Computed values

TiNAt (space group Pmmn); r²SCAN+D3(BJ); computed energy gap: 0.00 eV
ZnPd$_{3}$Sr$_{2}$Ge$_{4}$ (space group P$\bar{4}$m2), uniaxially strained by +0.5% along [001]; r2SCAN; electronic density of states near the Fermi level (within about 0.2 eV): 0.425 states/eV per atom; E$_{strained}$ − E$_{unstrained}$: 0.168 meV per atom; uniaxial stress (tension positive): 0.340 GPa
Al$_{6}$OsReU$_{4}$ (space group P$\bar{3}$m1); LDA; electronic density of states near the Fermi level (within about 0.4 eV): 1.707 states/eV per atom; electron spin polarization in an energy window around E$_{F}$: 28.34 %; largest on-site spin moment: 1.517 μB
Ba2ScTaO6 (space group P4/mmm), -1.5% uniaxial strain along [001], other dimensions held; PBE0; computed smallest direct gap: 3.208 eV [observed: unstrained Ba2ScTaO6 (Fm-3m): band gap = 4.66 eV (powder, diffuse reflectance)]
ZnSe (space group P6$_{3}$mc), initially P63mc, polymorph 1; r2SCAN; computed energy gap: 1.88 eV [observed: ZnSe (F-43m): band gap = 2.67 eV (300 K, direct)]
Sc2FeAlC (space group P4/mmm), at 3 GPa; LDA; electronic density of states near the Fermi level (within about 0.2 eV): 0.538 states/eV per atom
kotulskite (PdTe), shear strain of +3.38% between the [0001] and [1$\bar{1}$00] directions; HSE12; computed energy gap: 0.00 eV [observed: unstrained PdTe (NiAs type, P63/mmc): band gap = 0 eV (a metal, no gap)]
W$_{3}$TiC$_{2}$N$_{2}$ (space group P3m1); PBEsol+DMFT; computed energy gap: 0.00 eV
MgAg2SnS4 (space group P-42m); HSE06; V/N: 24.0 A^3/atom
MgV2P2O10 (space group C2/m), +2% uniaxial strain along [010]; HSE06; largest on-site spin moment: 1.048 μB; E$_{strained}$ − E$_{unstrained}$: 3.503 meV per atom; uniaxial stress (tension positive): 4.972 GPa
PtHfS$_{4}$ (space group P1), 1.5 GPa; r²SCAN+D3(BJ) (remark: doubtful); direction-averaged hole mass m$_{h}$ (harmonic mean): 0.969 m_e
Pd7Al (space group I4/mmm); HSE06; V/N: 14.7 A^3/atom
Al$_{5}$Cu$_{3}$NiIr (space group P4mm); r2SCAN; computed energy gap: 0.00 eV
Ru$_{3}$Ti$_{5}$ (space group Im$\bar{3}$m); PET-OMat-S (machine-learned potential); isotropic shear modulus μ (Hill approximation): 57.17 GPa; Young's modulus (Voigt–Reuss–Hill average): 154.2 GPa; elastic stiffness c11: 274.4 GPa; elastic stiffness c12: 117.9 GPa; elastic stiffness c44: 46.24 GPa; Poisson's ratio (Hill): 0.349
Sc$_{2}$Te$_{2}$ClBr (space group Cm); r²SCAN+D3(BJ) (remark: doubtful); average electron effective mass: 1.45 m_e
NiPd$_{2}$Fe$_{8}$Mn (space group Pmm2), uniaxially strained by +1.2% along [001]; r2SCAN; electronic density of states near the Fermi level (within about 0.4 eV): 0.742 states/eV per atom; electron spin polarization in an energy window around E$_{F}$: -58.42 %; largest on-site spin moment: 3.203 μB
Co$_{2}$Pt$_{3}$Fe$_{2}$ (space group C2/m); PBEsol; computed energy gap: 0.00 eV
bcc Cu; GFN1-xTB (tight binding); ΔE vs. FCC: 16.67 meV per atom
Ir$_{2}$PtCoSi$_{4}$ (space group Pm); MACE-MPA-0 (machine-learned potential) (remark: without LO-TO splitting); ω$_{max}$(Γ): 425 1/cm
CuTi$_{3}$ (space group Pm$\bar{3}$m), keeping the Zr$_{3}$Cu lattice; r2SCAN; magnetization M: 1.31 μB per atom
Ga (space group R$\bar{3}$m); PBEsol; V/N: 22.0 A^3/atom [observed: Ga (Cmcm): volume = 18.63 Å³/atom (220 K, diffraction)]
C$_{2}$H$_{5}$F$_{6}$N$_{2}$As (space group P2$_{1}$/c); MVS; computed energy gap: 7.02 eV
RuCo2PdNi4 (space group P-4m2); PBEsol; formation energy per atom: 0.09 eV/atom
C$_{6}$H$_{15}$N$_{3}$O$_{7}$ (space group P2$_{1}$); HSE06+D3(BJ); computed smallest direct gap: 5.478 eV
Mo$_{4}$V$_{3}$ (space group I4/mmm), (110) plane strained biaxially by +0.75%; r2SCAN; V/N: 14.6 A^3/atom
C$_{10}$H$_{8}$I$_{2}$N$_{2}$Ni (space group C2/c), keeping the C$_{10}$H$_{8}$I$_{2}$N$_{2}$Pt lattice; rVV10 (remark: doubtful); average electron effective mass: 3.39 m_e
Cu2SiSe3 (space group Cc), +1.5% biaxial strain in the (010) plane; r2SCAN; direction-averaged hole mass m$_{h}$ (harmonic mean): 0.347 m_e; E$_{strained}$ − E$_{unstrained}$: 3.555 meV per atom; mean in-plane normal stress in the tension-positive convention: 1.884 GPa
SnAg$_{4}$Sc$_{5}$ (space group P4/mmm); OFR2; V/N: 20.0 A^3/atom
Ga$_{4}$B$_{3}$As$_{7}$ (space group R3m), (0001) plane strained biaxially by +2%; HSE06; computed smallest direct gap: 0.868 eV; E$_{strained}$ − E$_{unstrained}$: 9.185 meV per atom; mean in-plane normal stress in the tension-positive convention: 3.818 GPa
Nb$_{2}$Ru$_{2}$C$_{3}$ (space group C2/m), (010) plane strained biaxially by -1%; r2SCAN; unit cell dimension a: 10.21 Å; lattice parameter b: 3.253 Å; unit-cell parameter c: 5.163 Å; theoretical density: 8.537 g cm⁻³; ⟨d$_{NN}$⟩: 2.075 Å; shortest C–neighbor distance in the first coordination shell: 2.035 Å
In$_{2}$AlSe$_{3}$ (space group P1); GW (G0W0 from r²SCAN); computed energy gap: 2.13 eV
IrPtNi2Al4 (space group I4mm); PBEsol (remark: without LO-TO splitting); ω$_{max}$(Γ): 362 1/cm